With optB86b-vdW, we obtain for Cs2ZnGe3Te8 (P212121) a mean atomic volume of 35.8 A^3/atom. Experimentally, it has a volume of 35.86 Å³/atom (293 K, diffraction).

With r2SCAN+D4, we obtain for YFe3 intermetallic (No. 166) a magnetic moment of 1.61 μB per atom. In the lab, it shows a saturation moment per atom of 1.25 μB.

With rev-vdW-DF2, we obtain for rocksalt chromium nitride (No. 225) a mean atomic volume of 8.6 A^3/atom. In the lab, CrN (Fm-3m) shows a volume of 8.92 Å³/atom (diffraction).

With RPBE, we obtain for zincblende aluminum arsenide a long-wavelength transverse optical (TO) phonon frequency of 340 cm⁻¹. As measured, it has a zone-centre TO phonon of 361 cm⁻¹.

Calculations on hexagonal dinickel phosphide with vdW-DF2 yield a magnetic moment of 0.00 μB per atom.

With r2SCAN0, we obtain for CsCl-type CsAu (Pm-3m) a lattice parameter a of 4.307 angstrom. As measured, it has a = 4.262 Å (diffraction).

With DFT-PBEsol, we obtain for Zr2Ga intermetallic (No. 140) a lattice parameter a of 6.631 angstrom and a c-axis lattice parameter of 5.381 angstrom. Experiment gives it a = 6.708, c = 5.437 Å (diffraction).

Calculations on nickel (No. 225) with vdW-DF3-opt2 yield a local spin moment on Ni of 0.68 μ_B. Experiment gives it an ordered moment of 0.6 μB (for Ni, reduced to saturation at 0 K).

Calculations on CaMgSi (Pnma) with r2SCAN+D3 yield a lattice parameter a of 7.418 angstrom, a lattice constant b of 4.401 angstrom and a c-axis lattice parameter of 8.205 angstrom. Experiment gives it a = 7.475, b = 4.427, c = 8.315 Å (296 K, diffraction, on the paper's own axes).

Calculations on BiTeI (P3m1) with PET-OMat, harmonic, on a structure that the potential relaxed and DFT didn't (remark: without LO-TO splitting) yield a highest Γ-point phonon frequency of 149 cm⁻¹. Measurements on it find a highest zone-centre phonon of 150 cm⁻¹ (trigonal layered ambient-pressure phase, single crystal, polarised Raman spectroscopy).

Calculations on tetragonal TlInSe2 (I4/mcm) with AM05 yield a compression modulus of 25 GPa.

With revTPSS, we obtain for wolframite-type indium niobate a compression modulus of 168 GPa. Measurements on it find a bulk modulus of 179 GPa (powder, synchrotron X-ray diffraction under pressure).

With HSEsol, we obtain for CaB3O3(OH)5·4H2O (No. 14) a theoretical E_g of 6.92 eV.

Calculations on RbTi2(PO4)3 (R-3c) with revPBE+D3, Reuss's bound, as under hydrostatic pressure yield a compression modulus of 107 GPa. When it is measured, the bulk modulus is 104 GPa (R-3c, single crystal, high-pressure single-crystal XRD).

Calculations on hcp ruthenium with PBE0 yield a compression modulus of 370 GPa. Experimentally, it has a bulk modulus of 320.8 GPa (300 K).

Calculations on 3C-gallium phosphide with DFT-PBEsol yield a lattice parameter a of 5.443 angstrom. As measured, it has a = 5.45 Å (zincblende, table headed low temperature).

Calculations on RbY(TeO3)2 (No. 62) with r2SCAN+D3 yield a theoretical direct gap E_g^dir of 3.38 eV.

Calculations on diamond (carbon) with r2SCAN+rVV10 yield a compression modulus of 454 GPa. Measurements on it find a bulk modulus of 443 GPa (diamond).

With vdW-DF-cx, we obtain for hafnium tin carbide MAX phase (No. 194) a C33 of 264 GPa, a C44 of 107 GPa and a C66 of 94.3 GPa.

Calculations on calcium ferrite-type strontium indate (r²SCAN-relaxed geometry) with G0W0 from r2SCAN, plus r2SCAN's shift by spin-orbit coupling yield a theoretical E_g of 3.86 eV. Measurements on SrIn2O4 (Pnma) find a band gap of 3.6 eV (tunnel structure).

With PBE0, we obtain for Cs2W3O9(TeO3) (No. 173) a theoretical E_g of 4.89 eV.

Calculations on LiGaO2 (Pna21) (on the r2SCAN structure) with G0W0 from r2SCAN, plus r2SCAN's shift by spin-orbit coupling yield a theoretical direct gap E_g^dir of 6.20 eV. In experiments on LiGaO2 (Pna21), the band gap is 5.6 eV (powder, optical band gap).

With r2SCAN0, we obtain for Zn2Mo3O8 (zinc molybdenum oxide) (No. 186) a formation energy per atom of -1.99 eV/atom.

Calculations on marcasite-type osmium diantimonide (r²SCAN-relaxed geometry) with an optimally tuned hybrid with spin-orbit coupling yield a theoretical E_g of 0.63 eV. When it is measured, the band gap is 0.2 eV.